First-principles data

Co11Rh (Pmm2, orthorhombic) by DFT-PBEsol (remark: doubtful) -> density of states within about 0.4 eV of the Fermi level 1.061 states/eV per atom
As4Co2Zr9 (P4/mbm, tetragonal) by DFT-PBE -> magnetic moment 0.0 μB/atom
O6Pb2TiZr (Fm-3m, cubic) by DFT-PBE -> hole mass (harmonic mean over directions) 0.470 m_e
BC2N (Pmm2, orthorhombic), -0.75% equibiaxial strain in (100) by DFT-PBE (remark: without LO-TO splitting) -> highest zone-center phonon 1232 cm-1
wurtzite GeSi, under uniaxial strain of +2% in the [1-100] direction, other dimensions fixed by DFT (LDA) -> lowest optical phonon at the zone centre (negative if imaginary) 70.70 cm⁻¹
Al6Cu2Pt (P-3m1, trigonal) by DFT (r2SCAN) -> density of states within about 0.2 eV of the Fermi level 0.290 states/eV per atom
rock-salt GeTe by DFT (r2SCAN) -> volume 27 Å³/atom [experiment: volume = 26.81 Å³/atom (diffraction)]
NbO2 (C2/m, monoclinic), uniaxially strained by -4.5% along [001] by DFT-PBE -> energy relative to the unstrained cell 15.14 meV/atom, uniaxial stress, positive in tension -7.586 GPa